Calculated properties

Formula  Symmetry  Case  expt.  Functional  Remark  Result
tetragonal Ag2BeS4Si  I-4, No. 82  substitutional Sn on the Si site, 1 in 5  -  r2SCAN  -  a 5.647 angstrom; c 9.791 angstrom; avg. dopant–NN distance (4 neighbors) 2.405 angstrom; relative change in mean atomic volume 2.126 %
monoclinic Nb$_5$Rh  P2/m, monoclinic  -  -  GAM  -  volume per atom 17.5 Å³/atom
rhombohedral Zr$_2$Mo$_2$C$_3$  R3m, rhombohedral  neutral Zr self-interstitial, 28 atoms per supercell, pure elements as reference  -  PET-MAD-S 1.6 (machine-learned potential)  -  energy of formation 4.60 eV
cubic ScAuCuGa  F-43m, cubic  -  -  r2SCAN+SOC  -  electronic DOS in a window of about ±0.4 eV centered on the Fermi energy 0.332 states/eV per atom
pyrope garnet Mg$_3$Al$_2$Si$_3$O$_{12}$  -  neutral Al antisite on the Si site, 80-atom supercell  -  r2SCAN  -  total spin moment per cell 1 μB; largest local magnetic moment (spin contribution) 0.104 μB
Bi10Te3  R-3m  neutral Bi-on-Te antisite (6-fold site), 52-atom cell  -  rVV10  -  electronic DOS in a window of about ±0.4 eV centered on the Fermi energy 0.272 states/eV per atom
rhombohedral YSc$_2$Pd$_4$In  R-3m, rhombohedral  -  -  rev-vdW-DF2  -  electronic DOS in a window of about ±0.4 eV centered on the Fermi energy 0.606 states/eV per atom
zincblende BN  -  Cr-on-B substitution, 1/27 substitution  undoped BN (zincblende, F-43m): band gap 6.2 eV (298 K)  TASK  -  calculated widest band gap in the vicinity of the Fermi level 1.729 eV; calculated E$_{gap}$ (HOMO-LUMO) 0.000 eV
monoclinic Rb$_4$NiO$_4$(010) surface  C2/m, monoclinic  d$_{slab}$ = 6.3 Å  -  HISS  -  magnetic moment per atom 0.22 μB/atom
hexagonal Y$_2$Cu$_2$Te  P-6m2, hexagonal  -  -  HSE06  -  heat of formation -0.78 eV/atom
Cu2CdGeTe4  I-42m  Pd substituting for Cu, 1 in 8  -  r2SCAN  -  a 6.169 angstrom; c 12.11 angstrom; avg. dopant–NN distance (4 neighbors) 2.622 angstrom; relative change in mean atomic volume 0.469 %
orthorhombic Hf$_2$N(001) surface  Pnnm, orthorhombic  d$_{slab}$ = 9.6 Å  -  r2SCAN+D3(BJ)-ATM  -  calculated band gap 0.00 eV
tetragonal MgZr$_4$Cu  P4/mmm, tetragonal  neutral Cu vacancy, 24-atom supercell  -  r2SCAN  -  average outward movement of the atoms coordinating the defect site -0.042 angstrom; largest host-atom relaxation distance 0.078 angstrom
TaSn2  I4/mcm  neutral Ta-on-Sn antisite, 24-atom cell  -  r2SCAN+rVV10  -  electronic DOS in a window of about ±0.4 eV centered on the Fermi energy 0.455 states/eV per atom
triclinic W$_3$CrB$_4$  P1, triclinic  C-on-B substitution (site 4 of 4), 1/16 substitution  -  LDA  doubtful: it includes the strain energy of another functional's geometry  substitution energy E$_{sub}$ 2.13 eV
orthorhombic Mn$_3$Al$_2$B$_2$(100) surface  Cmmm, orthorhombic  d$_{slab}$ = 7.1 Å  -  PBEsol  -  DOS spin polarization near E$_F$ -9.42 %
tetragonal SrRh$_2$Zn$_2$  I4/mmm, tetragonal  -  -  r2SCAN+D3(BJ)-ATM  -  electronic DOS in a window of about ±0.2 eV centered on the Fermi energy 0.391 states/eV per atom
monoclinic Pb$_3$STe$_2$  C2/m, monoclinic  -  -  PBEsol  -  bulk modulus 49 GPa
RuN2  Pnnm  Cd substituting for Ru, 1 in 8  -  MACE-MPA-0 (machine-learned potential)  -  substitution energy E$_{sub}$ 0.79 eV
CdSiP$_2$ chalcopyrite  -  Ge-on-Cd substitution, 1/10 substitution  -  r2SCAN  -  substitution energy E$_{sub}$ 2.03 eV
tetragonal CsAgCl$_2$(001) surface  -  d$_{slab}$ = 9.7 Å  -  HSE06  -  mean NN distance 2.856 angstrom; film thickness (nucleus to nucleus) 7.032 angstrom; shortest interatomic distance d$_{min}$ 2.516 angstrom
TiTa2Mo  Immm  (010) surface, 4.6 Å film  -  r2SCAN+SOC  -  calculated band gap 0.00 eV
monoclinic Na$_2$CuF$_4$  P2$_1$/c, monoclinic  -  volume 12.26 Å³/atom (diffraction)  r2SCAN  -  volume per atom 11.9 Å³/atom
orthorhombic Pd$_4$BiAs$_3$(100) surface  Imm2, orthorhombic  d$_{slab}$ = 9.7 Å  -  r2SCAN+SOC  -  electronic DOS in a window of about ±0.2 eV centered on the Fermi energy 0.355 states/eV per atom